formula  symmetry  system  theory  remark  result  measured
VMnGa$_2$  F-43m, no. 216  -  LDA  -  density of electronic states g(E) within roughly 0.2 eV on either side of the Fermi level 0.158 states/eV per atom; Fermi-surface average of v$_F$ 2.222 10⁵ m/s  -
HfZr$_3$O$_8$  C222, no. 21  -  HSE06  -  calculated band gap 5.64 eV  -
Ti$_2$Pt$_3$  C2/m, no. 12  -  MACE-MPA-0 (machine-learned potential)  -  bulk modulus K 206 GPa  -
VPt$_2$S$_5$Se  P3m1, no. 156  -  HSE06+D3(BJ)  -  volume 17.7 Å^3/atom  -
Ca$_2$GeTe$_3$  P-3m1, no. 164  -  PET-OMAD-S (machine-learned potential)  -  G$_{Hill}$ 26.94 GPa; Young's modulus (Voigt–Reuss–Hill average) 66.04 GPa; elastic constant C$_{11}$ 72.54 GPa; elastic constant C$_{12}$ 17.53 GPa; elastic constant C$_{13}$ 28.52 GPa; elastic constant C$_{33}$ 66.91 GPa  -
Ti3ZnB4  Pmmm  -  PET-OMAD-S (machine-learned potential)  -  G$_{Hill}$ 157.9 GPa; Young's modulus (Voigt–Reuss–Hill average) 369.3 GPa; Hill-averaged Poisson ratio 0.169; polycrystalline longitudinal sound velocity 8.679 km/s; transverse sound velocity v$_t$ of the polycrystalline aggregate 5.476 km/s; Debye characteristic temperature from elastic data 834.4 K  -
VPd  P2/m, no. 10  -  HSE06  -  formation energy per atom -0.23 eV per atom  -
MnCoZn$_4$  P4/mmm, no. 123  -  SevenNet-l3i5 (machine-learned potential)  doubtful: it relaxed to a cell whose proportions differ from the given one's by over 8%; without LO-TO splitting  ω$_{max}$(Γ) 240 1/cm  -
InGa$_2$AlP$_4$  P-42m, no. 111  -  DD-RSH-CAM  -  calculated minimum vertical band gap 2.329 eV  -
AuCuAl$_2$O$_4$  P-6m2, no. 187  -  PBEsol  -  Debye characteristic temperature from elastic data 493.8 K  -
Ag$_2$TiS$_3$  Cmc2$_1$, no. 36  -  SevenNet-0 (machine-learned potential)  -  volume 22.9 Å^3/atom  -
Mg$_2$HfTiAg$_8$  Immm, no. 71  -  HSE03  -  density of electronic states g(E) within roughly 0.4 eV on either side of the Fermi level 0.365 states/eV per atom; enthalpy of mixing ΔH$_{mix}$ from the Cmmm end members MgTiAg$_4$ and MgHfAg$_4$ 0.750 meV/atom  -
MgCd$_2$Zn$_2$S$_5$  Imm2, no. 44  biaxially strained by +1% in the (001) plane  r²SCAN  -  energy relative to the unstrained structure 0.894 meV/atom; mean in-plane stress (negative in compression) 0.631 GPa  -
LiZn$_2$InO$_4$  I-42m, no. 121  -  r2SCAN+D3(BJ)  -  electron effective mass 0.26 m0  -
hexagonal NbSi$_2$  -  -  PBEsol  without LO-TO splitting  ω$_{max}$(Γ) 398 1/cm  -
M'-type YTaO$_4$  -  biaxially strained by -1% in the (010) plane  r2SCAN+SOC  -  volume 12.1 Å^3/atom  unstrained YTaO4 (P2/c): volume 12.25 Å³/atom (diffraction)
Y$_3$ZnIn$_2$  P4/mmm, no. 123  -  PET-OMat-S (machine-learned potential)  -  volume 25.4 Å^3/atom  -
CoPt$_8$  I4/mmm, no. 139  -  r2SCAN+rVV10  -  volume 14.8 Å^3/atom  -
wurtzite BeO  P6$_3$mc, no. 186  sheared by +6.75% between the [1-100] and [11-20] axes  PBEsol+D3(BJ)  -  lowest zone-center optical phonon frequency (negative if imaginary) 314.7 1/cm; direction-averaged optical dielectric constant 3.134; static refractive index n(0) averaged over directions 1.770  unstrained BeO (P63mc): electronic permittivity 2.9 (square of refractive index); unstrained BeO (hexagonal, P63mc): refractive index 1.719 (293 K)
Ba4PBiO  I4mm  +0.75% shear strain between [100] and [001]  HSE06  -  calculated minimum vertical band gap 1.118 eV; energy relative to the unstrained structure 0.103 meV/atom; τ 0.126 GPa  -
SrCaCdGa  F-43m  -  r²SCAN  -  density of electronic states g(E) within roughly 0.2 eV on either side of the Fermi level 0.566 states/eV per atom; Fermi-surface average of v$_F$ 6.708 10⁵ m/s; unscreened plasma energy averaged over polarisation directions 5.053 eV; ρ × λ (directional average) 14.86 10⁻¹⁶ Ω m²  -
La$_3$SnC  I4mm, no. 107  -  MACE-MPA-0 (machine-learned potential)  doubtful: it relaxed to a cell whose proportions differ from the given one's by over 8%  volume 28.7 Å^3/atom  -
W$_2$VMo  Fm-3m, no. 225  -  PBEsol  -  volume 14.9 Å^3/atom  -
anatase HfO$_2$  -  under uniaxial strain of +2% in the [001] direction, other dimensions fixed  r²SCAN  -  energy relative to the unstrained structure 3.876 meV/atom; uniaxial stress (tension positive) 4.807 GPa  -
BaCdF$_4$  Cmcm, no. 63  -  HSE06  -  calculated minimum vertical band gap 5.794 eV  -
CsRbAg2S2  P4mm  -  PBEsol  -  Debye characteristic temperature from elastic data 174.8 K  -
Mg$_3$ZnSe$_4$  R-3m, no. 166  -  MACE-MPA-0 (machine-learned potential)  -  bulk modulus K 64 GPa  -
Ta6Te3S  Amm2  -  r2SCAN+D3(BJ)  -  lattice parameter a 4.822 Å; b lattice parameter 4.826 Å; c-axis length 18.36 Å; mass per unit volume 11.66 g/cm3; ⟨d$_{NN}$⟩ 2.743 Å; shortest bond length from S to its first coordination sphere 2.558 Å  -
Lu3AlC2F4  Cm  on the lattice of Lu3ScC2F4  LC-ωPBE  -  calculated minimum vertical band gap 7.459 eV  -
AuZn$_5$  P-62m, no. 189  pressure: 2.5 GPa  r²SCAN  -  volume 14.2 Å^3/atom  -
BCl  P4$_2$/nmc, no. 137  -  r2SCAN+D3(BJ)  without LO-TO splitting  ω$_{max}$(Γ) 1374 1/cm  highest zone-centre phonon 1302 cm⁻¹ (Raman and infrared spectroscopy)
SbSO  I4/mmm  +2% uniaxial strain along [110], other dimensions held  r²SCAN  -  ⟨d$_{NN}$⟩ 2.210 Å; shortest bond length from O to its first coordination sphere 2.286 Å; distance from O to its farthest first-shell neighbor 2.286 Å  -